{"compound": "2H-NbSe2", "system": "uniaxial strain ∥ [11-20]: +2%", "method": "HISS", "calculated band gap [eV]": 0.0, "observed": "unstrained NbSe2 (P63/mmc): band gap 0 eV (a metal, no gap)"}
{"compound": "wolframite-type GaTaO4", "system": "(001)-plane biaxial strain: +3%", "method": "GGA-PBEsol", "calculated band gap [eV]": 3.4, "observed": "unstrained GaTaO4 (P2/c): band gap 4.61 eV (powder, diffuse reflectance)"}
{"compound": "BaSbO3", "space_group": "#12", "system": "uniaxial strain ∥ [001]: +2.25%", "method": "HSE", "calculated band gap [eV]": 1.6, "observed": "unstrained BaSbO3 (breathing-distorted cubic perovskite, Fm-3m): smallest direct gap 2.54 eV (powder, 300 K, diffuse reflectance spectroscopy)"}
{"compound": "TlSrF3", "space_group": "Pm-3m", "method": "DD-PBE0", "calculated band gap [eV]": 7.7}
{"compound": "C3S8", "space_group": "P-1", "method": "HSE06+D3", "calculated band gap [eV]": 2.5}
{"compound": "C6H8N10O10", "space_group": "#2", "system": "(001) biaxial strain, ε_∥ = +1%, ε_⊥ = 0", "method": "optB88-vdW", "calculated band gap [eV]": 2.5}
{"compound": "Lu4ZrAg5", "space_group": "#123", "method": "r²SCAN", "calculated band gap [eV]": 0.0}
{"compound": "La6P2SbAs3", "space_group": "Cm", "system": "on the lattice of Y6P2SbAs3", "method": "r2SCAN+D3(BJ)-ATM", "calculated band gap [eV]": 0.0}
{"compound": "CsZnP", "space_group": "P-6m2", "method": "HSE", "calculated band gap [eV]": 1.4}
{"compound": "C3NH5Cl", "system": "2D form", "method": "HSEsol", "calculated band gap [eV]": 5.4}
{"compound": "C14H18Au2Cl4N2", "space_group": "#12", "method": "rVV10", "calculated band gap [eV]": 1.1}
{"compound": "CuLi2IrH6", "space_group": "#164", "method": "DSH", "calculated band gap [eV]": 3.8}
{"compound": "GeS2", "space_group": "#14", "method": "GW (G₀W₀@r2SCAN)", "calculated band gap [eV]": 4.0, "observed": "GeS2 (amorphous): optical gap 3.2 eV (298 K, approximate)"}
{"compound": "C16H30Si2", "space_group": "#2", "method": "HSE06+D3(BJ)", "calculated band gap [eV]": 4.9}
{"compound": "Ca2Ni6Cu3Ag", "space_group": "#44", "system": "uniaxial strain ∥ [001]: -0.75%", "method": "SOGGA", "calculated band gap [eV]": 0.0}
{"compound": "Ti3TaC3", "space_group": "#63", "system": "(010)-plane biaxial strain: +1.6%", "method": "r2SCAN+SOC", "calculated band gap [eV]": 0.0}
{"compound": "Ni2P", "space_group": "#140", "method": "AM05", "calculated band gap [eV]": 0.0, "observed": "Ni2P (P-62m): band gap 0 eV (metallic, no gap)"}
{"compound": "Rb2PbBr4", "space_group": "#12", "method": "rev-vdW-DF2", "calculated band gap [eV]": 2.8}
{"compound": "W3MoO12", "space_group": "#107", "system": "uniaxial strain ∥ [100]: +1.2%", "method": "GW (G₀W₀@r2SCAN)", "calculated band gap [eV]": 1.0}
{"compound": "Y2RuZnC", "space_group": "#123", "system": "(100) biaxial strain, ε_∥ = +2%, ε_⊥ = 0", "method": "HSE", "calculated band gap [eV]": 0.0}
{"compound": "MgCr3VTe8", "space_group": "#160", "method": "GGA-PBEsol", "calculated band gap [eV]": 0.0}
{"compound": "Mo2ReS4Se2", "space_group": "Cm", "method": "mBEEF", "calculated band gap [eV]": 0.0}
{"compound": "Bi2InGaC2O2", "space_group": "P3m1", "system": "on the lattice of Y2InGaC2O2", "method": "GGA-PBEsol", "calculated band gap [eV]": 0.8}
{"compound": "MoO3-II", "system": "sheared by +1.5% between the [100] and [010] axes", "method": "rev-vdW-DF2", "calculated band gap [eV]": 1.8, "observed": "unstrained MoO3 (orthorhombic alpha-MoO3, Pnma): band gap 3.2 eV"}
{"compound": "trirutile MgTa2O6", "system": "uniaxial strain ∥ [110]: +1.5%", "method": "HSE", "calculated band gap [eV]": 4.4, "observed": "MgTa2O6 (P42/mnm): optical gap 4.28 eV (at an unstated temperature, from the absorption edge in transmission, on a single crystal)"}
{"compound": "ZrTi2MoZn2", "space_group": "#65", "system": "uniaxial strain ∥ [001]: -3%", "method": "HSE12s", "calculated band gap [eV]": 0.0}
{"compound": "InGaAl4Sb4P2", "space_group": "#8", "system": "in the unit cell of InGaAl4Sb4As2", "method": "r²SCAN", "calculated band gap [eV]": 0.3}
{"compound": "SbSO", "space_group": "I4/mmm", "method": "r²SCAN", "calculated band gap [eV]": 0.0}
{"compound": "Co2Al5", "space_group": "#194", "system": "(11-20)-plane biaxial strain: -0.8%", "method": "r²SCAN", "calculated band gap [eV]": 0.0}
{"compound": "MgHg2ZnO4", "space_group": "#25", "method": "r2SCAN+D3(BJ)", "calculated band gap [eV]": 0.0}
{"compound": "ZrTiWTe6", "space_group": "#163", "method": "HSE", "calculated band gap [eV]": 0.0}
{"compound": "La2Sn2O7", "space_group": "#227", "system": "uniaxial strain ∥ [110]: +3%", "method": "evGW0@r2SCAN", "calculated band gap [eV]": 4.7, "observed": "unstrained La2Sn2O7 (pyrochlore, Fd-3m): band gap 4.5 eV"}